Simulation summary

Calculations on PbZnO2 (P4/nmm) (+1% biaxial strain in the (001) plane) with DFT-PBEsol (remark: doubtful: the gap is so narrow that the bands may be inverted) yield a hole effective mass mh* harmonically averaged over directions of 0.783 m_e.
With DFT-PBEsol, we obtain for MgZnSn2O6 (R3) (+2.4% biaxial strain in the (0001) plane) a hole effective mass mh* harmonically averaged over directions of 1.952 m_e and an average in-plane stress (tensile positive) of 7.934 GPa.
With DFT-PBEsol, we obtain for O₆ScSr₂Ta (Amm2, no. 38) (remark: doubtful) a hole effective mass mh* harmonically averaged over directions of 1.528 m_e.
Calculations on GeSi2O6 (C2) (+1% biaxial strain in the (001) plane) with DFT-PBE (remark: doubtful) yield a hole effective mass mh* harmonically averaged over directions of 3.506 m_e.
Calculations on Nb₂O₅ (Pmmn, no. 59) (+0.75% biaxial strain in the (010) plane) with r²SCAN+rVV10 yield a hole effective mass mh* harmonically averaged over directions of 2.165 m_e.
Calculations on a two-dimensional crystal of Se₂W (+1% biaxial strain in its plane) with r²SCAN+rVV10 yield a hole effective mass mh* harmonically averaged over directions of 0.405 m_e, an E_strained − E_unstrained of 2.946 meV/atom and an average in-plane stress σ2D (+ tensile, − compressive) of 1.517 N/m.
Calculations on Hg₂Te₃Zn (C2, no. 5) (+2% biaxial strain in the (001) plane) with DFT (LDA) yield a hole effective mass mh* harmonically averaged over directions of 0.521 m_e.
With DFT-PBEsol, we obtain for Cl₆Cs₂PbSn (P4/mmm, no. 123) a hole effective mass mh* harmonically averaged over directions of 0.149 m_e.
With DFT-PBE, we obtain for ordered Mg₀.₈₇₅Zn₀.₁₂₅O (P2/m, no. 10) (at 3 GPa) a hole effective mass mh* harmonically averaged over directions of 2.463 m_e.
Measurements on Cl3CsPb (Pm-3m) find a shear modulus of 5.67 GPa (cubic perovskite, 323 K, Hill average of single-crystal constants, pulse ultrasonic elastic constants). Calculations on alpha-Cl₃CsPb with DFT-PBEsol yield a hole effective mass mh* harmonically averaged over directions of 0.177 m_e, an arithmetic mean of the Voigt and Reuss shear moduli of 10.04 GPa, an isotropic Young's modulus in the Voigt–Reuss–Hill (VRH) scheme of 26.57 GPa, an elastic stiffness c11 of 59.19 GPa and an elastic stiffness c12 of 8.03 GPa.
With DFT-PBEsol, we obtain for O₂Sn (C2, no. 5) (+1% biaxial strain in the (001) plane) (remark: doubtful) a hole effective mass mh* harmonically averaged over directions of 6.223 m_e.
As measured, CdGa2S4 (I-4) has a hole mass of 0.59 m_e (single crystal, 10 K, analysis of measured exciton spectra). Calculations on CdGa2S4 (Fd-3m) with AM05 yield a hole effective mass mh* harmonically averaged over directions of 0.692 m_e.
Calculations on ordered Mg₀.₅Hg₀.₅ClBr (Cm, no. 8) with PBE+D3(BJ) (remark: doubtful) yield a hole effective mass mh* harmonically averaged over directions of 1.133 m_e.
With rev-vdW-DF2, we obtain for NaMgVO4 (Cmcm) a hole effective mass mh* harmonically averaged over directions of 2.721 m_e.
Calculations on CdGa₂GeN₄ (I4̄, no. 82) with WC yield a hole effective mass mh* harmonically averaged over directions of 0.302 m_e.
In the lab, MoS2 (2H, P63/mmc) shows a hole mass of 0.8 m_e (in the basal plane, 20 K, ARPES). With DFT-r2SCAN, we obtain for 3R-MoS₂ (R3m, no. 160) a hole effective mass mh* harmonically averaged over directions of 0.648 m_e.
Calculations on C₂SiTi (P3m1, no. 156) (+2% biaxial strain in the (0001) plane) with DFT-PBEsol yield a hole effective mass mh* harmonically averaged over directions of 4.139 m_e, an E_strained − E_unstrained of 10.34 meV/atom and an average in-plane stress (tensile positive) of 7.098 GPa.
Calculations on ordered Hf₀.₅Zr₀.₅O₂ (Pc, no. 7) (at 4 GPa) with rVV10 (remark: doubtful) yield a hole effective mass mh* harmonically averaged over directions of 3.334 m_e.
With GLLB-SC, we obtain for ordered Ga₀.₂₅Al₀.₇₅As₀.₂₅Sb₀.₇₅ (Cm, no. 8) a hole effective mass mh* harmonically averaged over directions of 0.182 m_e.
Calculations on ordered CuGa₀.₅Al₀.₅Se₂ (I4̄, no. 82) (-1.5% uniaxial strain along [001]) with DFT-PBE yield a hole effective mass mh* harmonically averaged over directions of 0.187 m_e.
Calculations on Al₂BiSb (Pm, no. 6) (Pm order with 44% unlike pairs) with DFT-PBE yield a hole effective mass mh* harmonically averaged over directions of 0.087 m_e.
Calculations on HfO₈Sn₃ (I4̄2m, no. 121) with GLLB-SC yield a hole effective mass mh* harmonically averaged over directions of 1.522 m_e.
With DFT-PBE, we obtain for Ba2LaNbO6 (C2/m) (-3.6% biaxial strain in the (001) plane) a hole effective mass mh* harmonically averaged over directions of 2.250 m_e, an E_strained − E_unstrained of 23.31 meV/atom and an average in-plane stress (tensile positive) of -6.470 GPa.
Calculations on HfO₆Zr₂ (P3̄m1, no. 164) (at 2 GPa) with optB86b-vdW yield a hole effective mass mh* harmonically averaged over directions of 0.723 m_e.